First-principles data

ZnBeSeTe (P3m1, no. 156) by r2SCAN meta-GGA → formation enthalpy -0.62 eV/atom
Hf₄Mo (R3̄m, no. 166), same cell size and shape as Ta₄Mo by HSE06 hybrid DFT → computed E_gap 0.00 eV
Ni₂Cu (P3̄m1, no. 164), (0001)-plane biaxial strain: +1.5% by DFT-LDA → magnetization M 0.28 μB/atom
CrCo2Ge (P4/mmm), at 2 GPa by DFT (PBEsol) → lattice constant a 3.906 Å, c-axis lattice parameter 2.957 Å, D_calc 8.923 g cm⁻³, avg. NN distance rNN 2.450 Å, shortest center-to-vertex distance in the Ge coordination polyhedron 2.450 Å, longest Ge–neighbour distance in the first coordination sphere 2.957 Å
Ba₂HFBr₂ (P4̄m2, no. 115) by DFT (PBEsol) → mh* (harmonic average over directions) 1.870 m0, G_VRH 18.66 GPa, modulus of elasticity (Hill average) 48.28 GPa, single-crystal elastic constant C11 67.21 GPa, single-crystal elastic constant C12 24.39 GPa
PdS₅ (C2/m, no. 12) by r2SCAN meta-GGA (remark: doubtful: it relaxed to a cell whose proportions differ from the given one's by over 8%) → compression modulus 27 GPa
Pb₂Se₃ (R3̄c, no. 167), (0001)-plane biaxial strain: -0.5% by TM → computed E_gap 0.00 eV
AgCr₄MnSe₈ (F4̄3m, no. 216) by DFT (PBEsol) → lattice constant a 10.49 Å, D_calc 5.760 g cm⁻³, avg. NN distance rNN 2.468 Å, shortest center-to-vertex distance in the Ag coordination polyhedron 2.514 Å, longest Ag–neighbour distance in the first coordination sphere 2.514 Å
OsAl₂B₂ (P4/mbm, no. 127), same cell size and shape as FeAl₂B₂ by SevenNet-0 (machine-learned potential) → compression modulus 307 GPa
C₄H₂₀B₄Cl₂N₂O₆ (P1̄, no. 2), under 1 GPa by MACE-MPA-0+D3(BJ) (machine-learned potential) → volume per atom 9.4 Å3/atom
La4SnPTe2 (P2/m) by HSE06 hybrid DFT → density of electronic states g(E) within roughly 0.2 eV on either side of the Fermi level 0.303 states/eV per atom, G_VRH 34.12 GPa, modulus of elasticity (Hill average) 85.66 GPa, polycrystalline Poisson's ratio ν (Hill average) 0.255, longitudinal wave velocity of the polycrystalline aggregate 4.131 km/s, polycrystalline shear wave velocity 2.368 km/s
BiSeI (bismuth selenide iodide) (P2₁/m, no. 11) by HSE06+D3 → computed minimum direct band gap 2.192 eV [experiment: BiSeI (Pnma): smallest direct gap 1.39 eV (film, room-temperature photoluminescence peak)]
SrSnZr₂O₆ (R3, no. 146), under 4 GPa by HSE06+BSE → binding energy Eb of the lowest-energy direct exciton 0.453 eV, first bright exciton energy EX 3.611 eV, refractive index n at 589 nm with electron-hole interaction 2.359
MgV₂O₅ (Cmcm, no. 63), under 12 GPa by DFT (PBEsol) → computed E_gap 0.43 eV
Ti₃Co₂Cu (P3̄m1, no. 164) by MACE-MPA-0 (machine-learned potential) → G_VRH 34.24 GPa, modulus of elasticity (Hill average) 95.44 GPa, single-crystal elastic constant C11 208.7 GPa, single-crystal elastic constant C12 135.6 GPa, single-crystal elastic constant C13 108.9 GPa, single-crystal elastic constant C33 223.9 GPa
K₂HgGeSe₄ (I4̄2m, no. 121) by DFT-LDA → electron effective mass 0.37 m0
TiCrP₈ (C2, no. 5) by PET-OMat-S (machine-learned potential) → formation enthalpy -0.34 eV/atom
Ca₃RuO₆ (C2/m, no. 12), same cell size and shape as Ba₃RuO₆ by PBEsol+DMFT → largest long-lived d-shell local moment in the paramagnetic state 1.558 μ_B, largest instantaneous d-electron local moment 2.160 μ_B
MoSeTe (P6₃mc, no. 186) by r2SCAN meta-GGA (remark: doubtful: it includes the strain energy of another functional's geometry) → formation enthalpy -0.50 eV/atom
VRhCoNi (Pmmm, no. 47), same cell size and shape as VRhCoPt by MS-PBEl (remark: doubtful) → density of electronic states g(E) within roughly 0.2 eV on either side of the Fermi level 0.539 states/eV per atom, avg. Fermi velocity vF 3.245 10⁵ m/s, spin polarization ratio near the Fermi energy -80.50 %, maximum site-projected spin moment 1.706 μ_B
CaC₄O₄ (calcium squarate) (I4₁/amd, no. 141) by HSE06 hybrid DFT → computed minimum direct band gap 5.573 eV
Co₃SiTe₄ (I4̄2m, no. 121) by DFT (PBEsol) → volume per atom 22.9 Å3/atom
SrLaVO4 (Cmcm) by r2SCAN meta-GGA → density of electronic states g(E) within roughly 0.4 eV on either side of the Fermi level 0.237 states/eV per atom, spin polarization ratio near the Fermi energy 98.52 %, maximum site-projected spin moment 1.530 μ_B, energy per atom referenced to the Cmmm structure 0.72 meV atom⁻¹
Pb6S2SeTe3 (Pmmm), +1.5% biaxial strain in the (001) plane by DFT (PBEsol) → strain energy per atom 3.706 meV atom⁻¹, average in-plane stress (tensile positive) 1.249 GPa
Sc₃Ni₂Cd (P4/mmm, no. 123) by r2SCAN meta-GGA → compression modulus 94 GPa
Ag2ZnSiS2Te2 (C2) by HSE06 hybrid DFT → formation enthalpy -0.37 eV/atom
BiSbTe (Pnma, no. 62), same cell size and shape as BiAsTe by r2SCAN meta-GGA → density of electronic states g(E) within roughly 0.4 eV on either side of the Fermi level 0.147 states/eV per atom, G_VRH 20.60 GPa, modulus of elasticity (Hill average) 51.99 GPa, polycrystalline Poisson's ratio ν (Hill average) 0.262, longitudinal wave velocity of the polycrystalline aggregate 2.821 km/s, polycrystalline shear wave velocity 1.603 km/s
Ag₅PdSn₂ (R3m, no. 160) by MS-PBEl → computed E_gap 0.00 eV
Pb2SeS (P4/mmm), +4.5% shear strain between [001] and [110] by DFT-LDA → strain energy per atom 3.436 meV atom⁻¹, tangential stress 0.948 GPa
FeSi-type ruthenium monosilicide, uniaxially strained by +2.4% along [110], zero transverse strain by N12-SX → computed minimum direct band gap 0.910 eV [experiment: unstrained RuSi (P213): band gap 0.26 eV (electrical transport)]
CuSnSb (F4̄3m, no. 216) by sX-LDA → volume per atom 22.8 Å3/atom
MoAu₅ (Cmmm, no. 65) by optB86b-vdW (remark: not the ground state) → density of electronic states g(E) within roughly 0.2 eV on either side of the Fermi level 0.772 states/eV per atom, spin polarization ratio near the Fermi energy -13.38 %, maximum site-projected spin moment 1.714 μ_B